First-principles data

We ran r2SCAN on CdSe2Sn [P4/mmm] and found that its cell volume per atom is 25.0 Å³/atom.
As measured, unstrained Sn3PO4F3 (R3) has a volume of 17.34 Å³/atom (diffraction). We ran PBE on Sn3PO4F3 [R3] (+0.8% uniaxial strain along [1-100]) and found that its cell volume per atom is 18.9 Å³/atom.
As measured, Te (P3121) has a volume of 33.99 Å³/atom (diffraction). We ran PET-MAD-S 1.6 (machine-learned potential) on Te [C2/m] and found that its cell volume per atom is 32.5 Å³/atom.
When FeNi2Rh [Fm-3m] is calculated with LDA (remark: doubtful: a missing or small moment may come from starting with too little spin, or none), the cell volume per atom is 10.9 Å³/atom.
We ran MACE-MPA-0+D3(BJ) (machine-learned potential) on GeSe8Sn3 [P-3m1] and found that its cell volume per atom is 24.8 Å³/atom.
We ran PET-OMat-S (machine-learned potential) on GeLi2MoO6 [R-3] and found that its cell volume per atom is 9.8 Å³/atom.
When WMo3S6Se2 [Pm] is calculated with PBE+D3(BJ), the cell volume per atom is 18.0 Å³/atom.
We ran PET-OMat-S (machine-learned potential) on CNb2Zr [P63/mmc] and found that its cell volume per atom is 16.6 Å³/atom.
When O2V (P42/mnm) is measured, the volume is 9.77 Å³/atom (diffraction). When rutile O2V is calculated with PBE+U, the cell volume per atom is 10.2 Å³/atom.
We ran PBEsol on CoFeSi4 [R-3m] (biaxial ε_∥ = -2.4%, (0001) plane) and found that its cell volume per atom is 12.5 Å³/atom.
Measurements on BRe3 (Cmcm) at ambient pressure find a volume of 12.21 Å³/atom (diffraction). When BRe3 [Cmcm] (at a pressure of 15 GPa) is calculated with PBEsol, the cell volume per atom is 11.8 Å³/atom.
We ran LDA on C7Sn [Pmm2] (at a pressure of 2 GPa) and found that its cell volume per atom is 7.5 Å³/atom.
Experiment gives unstrained Sb8Te9 (R-3m) a volume of 31.85 Å³/atom (293 K, diffraction). When Sb8Te9 [R-3m] (+2% uniaxial strain along [11-20]) is calculated with PET-MAD-S 1.6+D3(BJ) (machine-learned potential), the cell volume per atom is 32.5 Å³/atom.
We ran SevenNet-0 (machine-learned potential) on HfO6Pb2Ti [Imm2] and found that its cell volume per atom is 13.7 Å³/atom.
When Cd4Se3Te [Cm] is calculated with bond-order (force field), the cell volume per atom is 29.0 Å³/atom.
When Ni6GaSi [P4/mmm] (+1% uniaxial strain along [110]) is calculated with SevenNet-l3i5 (machine-learned potential), the cell volume per atom is 11.1 Å³/atom.
In experiments on NbF5 (C2/m), the volume is 14.72 Å³/atom (diffraction). When NbF5 [I4/m] is calculated with PBE+D3(BJ), the cell volume per atom is 14.6 Å³/atom.
When GeNi2Si [P21/m] (+1% [010] uniaxial strain) is calculated with PBE, the cell volume per atom is 13.0 Å³/atom.
When O3-type CrNaO2 (-3% [1-100] uniaxial strain) is calculated with MACE-MPA-0+D3(BJ) (machine-learned potential) (remark: not the ground state), the cell volume per atom is 10.4 Å³/atom.
We ran r2SCAN on Ga4In3Sb7 [R3m] and found that its cell volume per atom is 31.6 Å³/atom.
We ran PBE on Ba2InGaO4F2 [I4/mmm] and found that its cell volume per atom is 14.8 Å³/atom.
We ran SevenNet-l3i5 (machine-learned potential) on BaO9Sr2Ti3 [P-3m1] and found that its cell volume per atom is 12.6 Å³/atom.
We ran GFN1-xTB (tight binding) on HfO8Ti3 [Cmmm] (biaxial ε_∥ = +1.5%, (100) plane) and found that its cell volume per atom is 9.9 Å³/atom.
We ran PET-OMAD-S (machine-learned potential) on epsilon-CW2 (biaxial ε_∥ = +3%, (0001) plane) and found that its cell volume per atom is 12.7 Å³/atom.